AlSb, +2.4% isotropic strain within the (110) plane
functional: DFT (PBEsol)
volume: 30.3 Å³/atom
experimental value: unstrained AlSb (F-43m): volume 28.86 Å³/atom (diffraction)